First-principles data

- trigonal Li2TeCl6 (space group P-31m, #162), 2D sheet, 3 layers thick: vdW-DF3-opt1 conduction band minimum below the vacuum level 4.51 eV
- monoclinic Pd4Ag (space group C2/m, #12), substitutional copper on the palladium site (CuPd) (next to 4 Ag and 8 Pd), 1 out of 28: DFT (PBEsol) (remark: doubtful: it relaxed to a cell whose proportions differ from the given one's by over 8%) substitution energy -0.15 eV
- monoclinic ZrMo2O8 (space group C2/c, #15): PET-MAD-S 1.6 (machine-learned potential) atomic volume 13.0 A^3/atom [observed: volume = 13.00 Å³/atom (diffraction)]
- triclinic ordered In0.25Al0.75Sb0.75As0.25 (space group P1, #1): DFT (PBEsol) atomic volume 28.7 A^3/atom
- rhombohedral La8SbP3Te4 (space group R-3m, #166), substitutional arsenic on the phosphorus site (AsP), 1 out of 6: DFT (PBEsol) mean density of states in a window of roughly ±0.4 eV centred on E_F 0.427 states/eV per atom
- tetragonal Hf4CuZn3 (space group P4/mmm, #123), (110) surface, slab thickness = 9.1 Å: HSE06 hybrid DFT mean density of states in a window of roughly ±0.2 eV centred on E_F 0.701 states/eV per atom
- monoclinic SrY2F8 (space group C2, #5), (001) surface, slab thickness = 10.3 Å: HSE12 conduction band minimum below the vacuum level 0.99 eV
- tetragonal Sc5Pd4Au (space group P4/mmm, #123): r2SCAN+SOC mean density of states in a window of roughly ±0.2 eV centred on E_F 0.623 states/eV per atom
- orthorhombic Rh5Ge2Si (space group Pbam, #55), (100) surface, slab thickness = 5.4 Å: HISS mean density of states in a window of roughly ±0.2 eV centred on E_F 0.495 states/eV per atom
- cubic Hf3N4 (space group I-43d, #220), neutral nitrogen interstitial (N_{i}), 28-atom simulation cell: DFT (PBEsol) total spin moment per cell 1 μ_B, highest spin magnetic moment among all atomic sites 0.208 μ_B
- orthorhombic Mg3VO4 (space group Cmmm, #65): HSE06 hybrid DFT unit cell dimension a 6.006 Å, length of lattice vector b 8.478 Å, c lattice constant 2.970 Å
- orthorhombic ordered In0.875Ga0.125P (space group Fmm2, #42), neutral phosphorus-site vacancy (VP) (site 4 of 4), 32-atom host supercell, chemical potentials taken from the elemental phases: SOGGA11 formation enthalpy 1.95 eV
- hexagonal ScTe (space group P63/mmc, #194), substitutional niobium on the scandium site (NbSc), 1 out of 16: PET-MAD-S 1.6 (machine-learned potential) substitution energy 2.49 eV
- tetragonal MnZn (space group P4/mmm, #123): MACE-MPA-0 (machine-learned potential) atomic volume 13.6 A^3/atom [observed: MnZn (Pm-3m): volume = 14.47 Å³/atom (diffraction)]
- Pt2Au, (0001) slab, roughly 14 Å in thickness, a {111} face of the cubic parent, outermost platinum substituted with nickel: HLE17 mean density of states in a window of roughly ±0.2 eV centred on E_F 1.220 states/eV per atom, electron spin polarization in an energy window around E_F -60.92 %, highest spin magnetic moment among all atomic sites 0.666 μ_B
- HfIrCoAl (space group F-43m): optB86b-vdW computed E_gap 0.00 eV
- tetragonal ordered CsCl0.75Br0.25 (space group I4/mmm, #139): HLE17 (remark: doubtful) harmonic average of the effective mass of holes over crystal directions 2.473 m_e
- BaInVF6 (space group P3m1), neutral He interstitial, 27-atom cell, from the pure elements: r2SCAN+D3(BJ) formation enthalpy 0.75 eV
- rhombohedral Mo2AlC (space group R3m, #160), substitutional manganese on the molybdenum site (MnMo) (site 2 of 2), 1 out of 14: DFT (PBEsol) mean density of states in a window of roughly ±0.4 eV centred on E_F 0.588 states/eV per atom, electron spin polarization in an energy window around E_F 1.86 %, total spin moment per cell 1.937 μ_B, highest spin magnetic moment among all atomic sites 1.809 μ_B
- trigonal GeGaSbSe (space group P3m1, #156), 2D sheet, number of layers: 1: DFT-LDA energy of cleavage 0.21 J/m²
- cubic MgRuCoSi (space group F-43m, #216), (110) surface, slab thickness = 12.3 Å: r2SCAN+rVV10 E_vac − E_F 4.33 eV
- tetragonal Mg4LaIr2 (space group P42/mnm, #136), (100) surface, slab thickness = 12.6 Å: vdW-DF-C09 computed E_gap 0.00 eV
- Nb4Co4Si3Ge (space group P-43m): OFR2 electron band mass 0.24 m_e
- 1T-HfTe2 (space group P-3m1, #164), substitutional magnesium on the hafnium site (MgHf), 25% Mg-doped: DFT-LDA mean density of states in a window of roughly ±0.4 eV centred on E_F 0.476 states/eV per atom